Simulation summary

Fe₃GaAl₂ intermetallic (space group P6₃/mmc), (112̄0)-oriented surface | r2SCAN | surface energy σ: 1.75 J/m2
MgPb₂TeO₆ (space group Fm3̄m) | HSE06 with spin-orbit coupling where it matters, at 300 K | conduction-band DOS effective mass from HSE06: 0.78 m0
titanium zinc nitride Ti₂ZnN (space group Cmcm) | r2SCAN (remark: −2.21 eV on another face) | Ead of F using r²SCAN: -1.671 eV
barium strontium gold silicide BaSrAuSi₃ (space group Fmmm), (010)-oriented surface | r2SCAN | surface energy σ: 1.01 J/m2
Rh₇Ir₃ intermetallic (space group C2/m), Pb in dilute solid solution | r2SCAN | lead heat of solution: 0.52 eV | solution enthalpy ΔH_sol of Pb at the solid solubility limit: 0.82 eV | volume change per Pb solute atom: 7.4 Å3
monoclinic hafnium tetrafluoride | G0W0 with the Bethe-Salpeter equation (from r2SCAN) | lowest zero-momentum exciton energy EX (G0W0/BSE): 8.22 eV | calculated binding energy of the exciton associated with the optical gap: 1.54 eV
ScBC (101̄3) (space group P6₃/mmc) | r2SCAN | surface energy σ: 2.16 J/m2
chalcopyrite magnesium germanium arsenide | py-sc-fermi, on r2SCAN's energies with HSE06's band edges (remark: or more) | EC − EF at 300 K: 0.76 eV
cobalt (space group Fm3̄m), spin polarization neglected | r2SCAN | volume: 9.9 Å^3/atom; vs observed: Co (Fm-3m): volume = 11.13 Å³/atom (diffraction)
Li2Ti2Sb2O (space group I4/mmm) | r2SCAN | bulk modulus: 59 GPa
In₂ZnGeN₄ (space group I4̄2m) | r2SCAN | bulk modulus: 158 GPa
perovskite neodymium chromite | HSE06 (remark: 4f levels left out) | calculated bandgap: 4.41 eV; vs observed: optical gap = 3.1 eV (at room temperature, from a Tauc plot of absorption, on a polycrystal)